DFT results

Formula & Space group & System & measured & Functional & Remark & Result \\
\hline
Sn2TiS4Se2 & - & ultrathin sheet & - & r2SCAN & doubtful & electron affinity 5.85 eV \\
WTa4N5 & P-6m2 & - & - & PET-OMat-S (machine-learned potential) & - & volume 10.9 Å³ per atom \\
NiFe2Cr & P4mm & - & - & PET-OMat-S (machine-learned potential) & - & formation energy 0.06 eV per atom \\
B2 AgMg & - & - & volume 18.16 Å³/atom (diffraction) & LDA & - & volume 16.9 Å³ per atom \\